Simulation summary

Formula & Symmetry & Method & Result & lab value \\
\hline
TiZr$_2$SiO$_8$ & #12 & rigid-ion Morse (force field) & G$_{VRH}$ 121.2 GPa; isotropic Young's modulus in the Voigt–Reuss–Hill (VRH) scheme 315.6 GPa; largest normal-mode wavenumber at the simulation cell's Brillouin-zone center 946.4 cm^-1; Poisson's ratio (Hill) 0.302; polycrystalline P-wave velocity 9.398 km s⁻¹; shear sound speed (polycrystalline) 5.005 km s⁻¹ & - \\
SnGe$_5$N$_8$ & #82 & PBEsol & G$_{VRH}$ 83.08 GPa; isotropic Young's modulus in the Voigt–Reuss–Hill (VRH) scheme 213.7 GPa; largest normal-mode wavenumber at the simulation cell's Brillouin-zone center 837.0 cm^-1; energy of mixing ΔE$_{mix}$ (reference states: Sn$_3$N$_4$ and Ge$_3$N$_4$, both in space group I$\bar{4}$3d) 27.41 meV/atom; Poisson's ratio (Hill) 0.286; empirical Vickers hardness estimate 12.55 GPa & - \\
β-cobalt metal & - & MEAM (force field) & G$_{VRH}$ 88.48 GPa; isotropic Young's modulus in the Voigt–Reuss–Hill (VRH) scheme 230.6 GPa; elastic stiffness c11 279.9 GPa; elastic stiffness c12 152.3 GPa; elastic stiffness c44 110.2 GPa; Poisson's ratio (Hill) 0.303 & Young's modulus 199.7 GPa (β (fcc), 298 K), C11 225 GPa (298 K), C12 160 GPa (298 K), C44 92 GPa (298 K), Poisson's ratio 0.337 (β (fcc), 298 K); Co (P63/mmc): shear modulus 79.3 GPa \\
rock-salt indium mononitride & #225 & r2SCAN & G$_{VRH}$ 108.1 GPa; isotropic Young's modulus in the Voigt–Reuss–Hill (VRH) scheme 271.9 GPa; elastic stiffness c11 292.9 GPa; elastic stiffness c12 133.5 GPa; elastic stiffness c44 132.7 GPa; Poisson's ratio (Hill) 0.257 & - \\
Hf$_4$ZrC$_4$N & #44 & PET-MAD-S 1.6 (machine-learned potential) & G$_{VRH}$ 169.9 GPa; isotropic Young's modulus in the Voigt–Reuss–Hill (VRH) scheme 405.1 GPa; largest normal-mode wavenumber at the simulation cell's Brillouin-zone center 624.6 cm^-1; energy of mixing ΔE$_{mix}$ (reference states: Hf$_4$ZrN$_5$ and Hf$_4$ZrC$_5$, both in space group Immm) -53.44 meV/atom; Poisson's ratio (Hill) 0.192; polycrystalline P-wave velocity 6.212 km s⁻¹ & - \\
Zr2TiSnN4Cl4 & Fmm2 & r²SCAN+rVV10 & G$_{VRH}$ 30.00 GPa; isotropic Young's modulus in the Voigt–Reuss–Hill (VRH) scheme 73.26 GPa; largest normal-mode wavenumber at the simulation cell's Brillouin-zone center 793.4 cm^-1; energy of mixing ΔE$_{mix}$ (reference states: ZrTiN$_2$Cl$_2$ and ZrSnN$_2$Cl$_2$, both in space group Pmm2) 0.429 meV/atom; Poisson's ratio (Hill) 0.221 & - \\
Nb4TaC5 & Amm2 & PET-MAD-S 1.6 (machine-learned potential) & G$_{VRH}$ 73.51 GPa; isotropic Young's modulus in the Voigt–Reuss–Hill (VRH) scheme 199.4 GPa; largest normal-mode wavenumber at the simulation cell's Brillouin-zone center 477.6 cm^-1 & - \\
CuAu-ordered GaAlAs2 & P-4m2 & r²SCAN+D3(BJ)-ATM & G$_{VRH}$ 46.52 GPa; isotropic Young's modulus in the Voigt–Reuss–Hill (VRH) scheme 116.0 GPa; Poisson's ratio (Hill) 0.247; polycrystalline P-wave velocity 5.526 km s⁻¹; shear sound speed (polycrystalline) 3.204 km s⁻¹; elastic Debye temperature θ$_D$ 374.5 K & - \\
InGa$_2$Al$_3$P$_2$N$_4$ & #8 & PET-MAD-S 1.6 (machine-learned potential) & G$_{VRH}$ 70.89 GPa; isotropic Young's modulus in the Voigt–Reuss–Hill (VRH) scheme 180.7 GPa; largest normal-mode wavenumber at the simulation cell's Brillouin-zone center 709.7 cm^-1; energy of mixing ΔE$_{mix}$ (reference states: InGa$_2$Al$_3$P$_6$ and InGa$_2$Al$_3$N$_6$, both in space group P1) 281.2 meV/atom; Poisson's ratio (Hill) 0.274; empirical Vickers hardness estimate 10.71 GPa & - \\
InGa7Al2As10 & Pm & PET-OMat-S (machine-learned potential) & G$_{VRH}$ 36.26 GPa; isotropic Young's modulus in the Voigt–Reuss–Hill (VRH) scheme 90.37 GPa; largest normal-mode wavenumber at the simulation cell's Brillouin-zone center 355.8 cm^-1; energy of mixing ΔE$_{mix}$ (reference states: In$_4$AlAs$_5$ and Ga$_4$AlAs$_5$, both in space group Cm) 6.477 meV/atom & - \\
CoNiCuSn & #11 & MACE-MPA-0 (machine-learned potential) & G$_{VRH}$ 49.82 GPa; isotropic Young's modulus in the Voigt–Reuss–Hill (VRH) scheme 134.2 GPa; Poisson's ratio (Hill) 0.346; polycrystalline P-wave velocity 4.764 km s⁻¹; shear sound speed (polycrystalline) 2.309 km s⁻¹; elastic Debye temperature θ$_D$ 325.9 K & - \\
PbSnSSe & #160 & MACE-MPA-0 (machine-learned potential) & G$_{VRH}$ 19.28 GPa; isotropic Young's modulus in the Voigt–Reuss–Hill (VRH) scheme 50.61 GPa; elastic stiffness c11 71.63 GPa; elastic stiffness c12 29.09 GPa; elastic stiffness c13 36.56 GPa; elastic stiffness c33 58.13 GPa & - \\
Sb$_4$S$_3$SeTe$_2$ & #6 & PET-OMat-S+D3(BJ) (machine-learned potential) & G$_{VRH}$ 17.22 GPa; isotropic Young's modulus in the Voigt–Reuss–Hill (VRH) scheme 44.05 GPa & - \\
LaBiScAlO$_6$ & #146 & MACE-MPA-0+D3(BJ) (machine-learned potential) & G$_{VRH}$ 78.83 GPa; isotropic Young's modulus in the Voigt–Reuss–Hill (VRH) scheme 200.2 GPa; elastic stiffness c11 283.2 GPa; elastic stiffness c12 132.5 GPa; elastic stiffness c13 75.00 GPa; elastic stiffness c33 206.6 GPa & - \\
InGaN$_2$ & #31 & GFN1-xTB (tight binding) & G$_{VRH}$ 38.11 GPa; isotropic Young's modulus in the Voigt–Reuss–Hill (VRH) scheme 99.72 GPa; Poisson's ratio (Hill) 0.308; empirical Vickers hardness estimate 5.755 GPa; polycrystalline P-wave velocity 4.819 km s⁻¹; shear sound speed (polycrystalline) 2.537 km s⁻¹ & - \\
Rh$_3$Co$_7$ & #156 & SevenNet-l3i5 (machine-learned potential) & G$_{VRH}$ 68.15 GPa; isotropic Young's modulus in the Voigt–Reuss–Hill (VRH) scheme 182.5 GPa; elastic stiffness c11 292.1 GPa; elastic stiffness c12 164.4 GPa; elastic stiffness c13 118.2 GPa; elastic stiffness c33 314.4 GPa & - \\
SnPb5Ge6Si8 & Pm & PET-MAD-S 1.6 (machine-learned potential) & G$_{VRH}$ 29.28 GPa; isotropic Young's modulus in the Voigt–Reuss–Hill (VRH) scheme 75.01 GPa; largest normal-mode wavenumber at the simulation cell's Brillouin-zone center 459.9 cm^-1; energy of mixing ΔE$_{mix}$ (reference states: Sn$_3$Ge$_3$Si$_4$ and Pb$_3$Ge$_3$Si$_4$, both in space group Cm) -1.266 meV/atom; Poisson's ratio (Hill) 0.281; polycrystalline P-wave velocity 4.129 km s⁻¹ & - \\
Rb$_4$B$_4$Se$_9$S$_3$ & #1 & PET-MAD-S 1.6+D3(BJ) (machine-learned potential) & G$_{VRH}$ 9.18 GPa; isotropic Young's modulus in the Voigt–Reuss–Hill (VRH) scheme 24.03 GPa; largest normal-mode wavenumber at the simulation cell's Brillouin-zone center 696.2 cm^-1; energy of mixing ΔE$_{mix}$ (reference states: RbBSe$_3$ and RbBS$_3$, both in space group P21/c) 0.890 meV/atom; Poisson's ratio (Hill) 0.308; polycrystalline P-wave velocity 2.906 km s⁻¹ & - \\
Ca$_4$Sb$_2$Se & #187 & PET-OMat-S (machine-learned potential) & G$_{VRH}$ 9.27 GPa; isotropic Young's modulus in the Voigt–Reuss–Hill (VRH) scheme 25.39 GPa; elastic stiffness c11 49.64 GPa; elastic stiffness c12 33.91 GPa; elastic stiffness c13 19.32 GPa; elastic stiffness c33 50.08 GPa & - \\
Mg3Cd3Se5S & P31m & MACE-MPA-0 (machine-learned potential) & G$_{VRH}$ 15.50 GPa; isotropic Young's modulus in the Voigt–Reuss–Hill (VRH) scheme 41.58 GPa; largest normal-mode wavenumber at the simulation cell's Brillouin-zone center 284.1 cm^-1; energy of mixing ΔE$_{mix}$ (reference states: MgCdS$_2$ and MgCdSe$_2$, both in space group P3m1) 1.451 meV/atom; Poisson's ratio (Hill) 0.341; polycrystalline P-wave velocity 3.950 km s⁻¹ & - \\
TaNb$_3$N$_4$ & #44 & PET-MAD-S 1.6 (machine-learned potential) & G$_{VRH}$ 178.0 GPa; isotropic Young's modulus in the Voigt–Reuss–Hill (VRH) scheme 427.8 GPa & - \\
Pb$_5$SSe$_2$Te$_2$ & #160 & MACE-MPA-0 (machine-learned potential) & G$_{VRH}$ 21.45 GPa; isotropic Young's modulus in the Voigt–Reuss–Hill (VRH) scheme 55.01 GPa; elastic stiffness c11 68.88 GPa; elastic stiffness c12 24.52 GPa; elastic stiffness c13 32.81 GPa; elastic stiffness c33 60.58 GPa & - \\
Sc$_2$InCu$_3$O$_6$ & #12 & MACE-MPA-0+D3(BJ) (machine-learned potential) & G$_{VRH}$ 37.45 GPa; isotropic Young's modulus in the Voigt–Reuss–Hill (VRH) scheme 102.8 GPa; largest normal-mode wavenumber at the simulation cell's Brillouin-zone center 653.0 cm^-1; energy of mixing ΔE$_{mix}$ (reference states: ScCuO$_2$ and InCuO$_2$, both in space group R$\bar{3}$m) 26.55 meV/atom; Poisson's ratio (Hill) 0.373; polycrystalline P-wave velocity 5.998 km s⁻¹ & - \\
PtPd2NiSi2Ge2 & Pm & PET-OMat-S (machine-learned potential) & G$_{VRH}$ 51.82 GPa; isotropic Young's modulus in the Voigt–Reuss–Hill (VRH) scheme 138.3 GPa; largest normal-mode wavenumber at the simulation cell's Brillouin-zone center 344.9 cm^-1; energy of mixing ΔE$_{mix}$ (reference states: PtPd$_2$NiGe$_4$ and PtPd$_2$NiSi$_4$, both in space group Pm) 9.137 meV/atom & - \\